First-principles data

HSE06 predicts that monoclinic ZrO2 in P21/c (at 10 GPa) has a computed E$_{gap}$ of 5.78 eV. Experiment gives ZrO2 (P21/c) at ambient pressure a band gap of 5.5 eV.
r2SCAN predicts that monoclinic VH$_4$O$_2$Cl$_2$ in #12 (remark: not the ground state) has a computed E$_{gap}$ of 2.12 eV.
HSE06 predicts that cubic ordered Mg$_{0.875}$Zn$_{0.125}$ in #225 has a computed E$_{gap}$ of 0.00 eV.
HSE06 predicts that cubic IrAg$_3$ in #221 has a computed E$_{gap}$ of 0.00 eV.
HSE06 predicts that cubic CdAg$_5$ in #216 has a computed E$_{gap}$ of 0.00 eV.
HSE06 predicts that HfPbO4 in I-4m2 (on the lattice of HfSnO4) has a computed E$_{gap}$ of 3.25 eV.
HSE06 gives tetragonal ordered MgSe$_{0.5}$Te$_{0.5}$ in #115 a computed E$_{gap}$ of 2.81 eV.
PBEsol gives Mg4IrCu in I422 a computed E$_{gap}$ of 0.00 eV.
PBEsol+DMFT gives orthorhombic NbVAg$_8$ in #65 a computed E$_{gap}$ of 0.00 eV.
HSE06 gives orthorhombic TeO$_2$F$_2$ in #25 (at the lattice parameters of WO$_2$F$_2$) a computed E$_{gap}$ of 1.05 eV.
PBEsol gives tetragonal CaRuZn$_2$ in #123 a computed E$_{gap}$ of 0.00 eV.
QSGW gives InScO3 in Imma (on the lattice of YScO3) a computed E$_{gap}$ of 3.62 eV.